Calculated properties

Task: estimate the PBE0 result for ordered In0.5Sc0.5N (P3m1).
Answer: theoretical min. direct gap 3.203 eV

Task: estimate the r2SCAN result for thallium calcium bromide (Pm-3m) (on the lattice of CsCaBr3).
Answer: electron band mass 0.51 m₀

Task: estimate the PBEsol result for aluminium antimonide.
Answer: volume per atom 29.3 Å³ per atom
As measured, it has a volume of 28.86 Å³/atom (diffraction).

Task: estimate the PBE result for In2Al3PAs4 (Cm).
Answer: volume per atom 25.2 Å³ per atom